| Compound | Space group | System | experiment | Theory | Average volume per atom [Å³/atom] |
|---|---|---|---|---|---|
| rock-salt scandium antimonide | - | - | volume = 24.87 Å³/atom (diffraction) | LAK | 26 |
| scandium indium nitride (Sc3InN4) | P2_1/m | - | - | r2SCAN | 12 |
| palladium lead silicide (Pd8Pb3Si) | P-6m2 | - | - | r2SCAN | 17 |
| BaSb2O6 (barium antimonate) | P-31m | (0001) plane strained biaxially by +1.2% | unstrained BaSb2O6 (P-31m): volume = 15.59 Å³/atom (294 K, diffraction) | PBE | 17 |
| potassium nickel vanadium oxide (KNiV3O9) | R3 | - | - | PBE+U | 18 |
| WC-type MoN | P-6m2 | - | MoN (P63mc): volume = 10.01 Å³/atom (diffraction) | LDA | 10 |
| iridium gallium antimonide (Ir2GaSb) | P-6m2 | - | - | PBE | 18 |
| Au2AgIn | P3m1 | - | - | SevenNet-l3i5 (machine-learned potential) | 20 |
| CdK2Se2O6 | R-3m | (0001) plane strained biaxially by -0.5% | unstrained CdK2Se2O6 (R-3m): volume = 16.14 Å³/atom (298 K, diffraction) | PET-OMat-S (machine-learned potential) | 17 |
| indium aluminum gallium sulfide (In6AlGaS8) | Amm2 | (010) plane strained biaxially by +1.2% | - | MACE-MPA-0 (machine-learned potential) | 27 |
| hafnium scandium titanium silicide (Hf3ScTi4Si8) | Pm | (001) plane strained biaxially by +2.4% | - | PET-OMat-S (machine-learned potential) | 17 |
| In2SbBi | P4mm | (001) plane strained biaxially by +0.75% | - | PBE+D3(BJ) | 29 |